As1 Gd16 O40 Si7 in P1
functional: HSE06
computed bandgap: 2.26 eV

Zr₂TaN₃ (zirconium tantalum nitride) in I4/mmm
functional: r2SCAN
computed bandgap: 0.00 eV

Li₂Mo₃Se₄ (lithium molybdenum selenide) in P1
functional: r2SCAN
computed bandgap: 1.47 eV

As1 I6 Sb1 in R3
functional: HSE06
computed bandgap: 2.56 eV

LuInF₆ (lutetium indium fluoride) in P2₁/m
functional: HSE06
computed bandgap: 6.91 eV

As4 Os3 S2 in P2₁/c
functional: HSE06
computed bandgap: 0.00 eV

HgIn₂Se₄ (mercury indium selenide) in I4̄2m
functional: HSE06
computed bandgap: 1.35 eV
measured: HgIn2Se4 (I-4): band gap 1.45 eV

ordered MgSe₀.₅S₀.₅ in Pmc2₁
functional: evGW0
computed bandgap: 5.24 eV

Hf1 Na2 O6 Te1 in P2₁/c
functional: r2SCAN
computed bandgap: 3.72 eV

ordered TlGaSe₁.₅S₀.₅ in Aea2
functional: DD-r2SCANH with spin-orbit coupling
computed bandgap: 1.56 eV

Ba2ZnWO6 in Fm-3m
functional: r2SCAN
computed bandgap: 3.43 eV

pyrochlore Lu₂Ge₂O₇ in Fd3̄m
functional: DD-RSH-CAM with spin-orbit coupling
computed bandgap: 6.66 eV

ordered Hf₀.₂₅Zr₀.₇₅O₂ in P1̄
functional: r2SCAN
computed bandgap: 4.21 eV

F7 H11 Mn4 O10 in P1̄
functional: HSE06
computed bandgap: 2.64 eV

As2 Mg2 O7 in C2/c
functional: an optimally tuned hybrid with spin-orbit coupling
computed bandgap: 7.11 eV

Au₂ScInO₄ (gold scandium indium oxide) in R3̄m
functional: HSE06
computed bandgap: 1.42 eV

YAl₃C₃ (yttrium aluminum carbide) in P6₃/mmc
functional: evGW0
computed bandgap: 0.70 eV

ordered GeSe₀.₅S₀.₅ in P6̄
functional: HSE06
computed bandgap: 1.40 eV
measured: GeSe0.5S0.5 (alloy, Pnma): band gap 1.38 eV (polarised absorption and photoreflectance)

S14 Te1 Ti6 in R3̄
functional: HSE06+D3
computed bandgap: 1.06 eV

YAgBr₄ (yttrium silver bromide) in Cmmm
functional: HSEsol
computed bandgap: 3.16 eV

MgSe (magnesium selenide) in P6₃/mmc
functional: G0W0 with spin-orbit coupling
computed bandgap: 3.73 eV
measured: MgSe (zinc blende, F-43m): band gap 4.05 eV (300 K)

Sr3SnF2 in Cmcm
functional: HSE06
computed bandgap: 1.45 eV

CaMgSnTe₃ (calcium magnesium tin telluride) in P3m1
functional: HSE06 with spin-orbit coupling
computed bandgap: 1.08 eV

SrLaAlO₄ (strontium lanthanum aluminum oxide) in I4mm
functional: G0W0 with spin-orbit coupling
computed bandgap: 5.46 eV

intermetallic Sc₃Ta₃Ru₈Sn₂ in Pm3̄m
functional: r2SCAN+rVV10
computed bandgap: 0.00 eV

PbHf₇O₁₅ (lead hafnium oxide) in P2₁
functional: HSE06
computed bandgap: 3.82 eV

PbTh3O8 in I-43m
functional: r2SCAN
computed bandgap: 1.91 eV

Rb₂LiYH₆ (rubidium lithium yttrium hydride) in Fm3̄m
functional: r2SCAN
computed bandgap: 3.00 eV

Ca2 O10 Pb1 Si2 Ti1 in P1̄
functional: HSE06
computed bandgap: 3.93 eV

tetragonal LaOF
functional: HSE06
computed bandgap: 6.36 eV

Al2 Ca2 O7 Si1 in Cc
functional: HSE06
computed bandgap: 5.58 eV
measured: Al2 Ca2 O7 Si1 (tetragonal, P-421m): optical gap 5.74 eV (powder, host absorption edge, undoped, diffuse reflectance)

Zr2Co2Ga3Al7 in I4mm
functional: r2SCAN
computed bandgap: 0.00 eV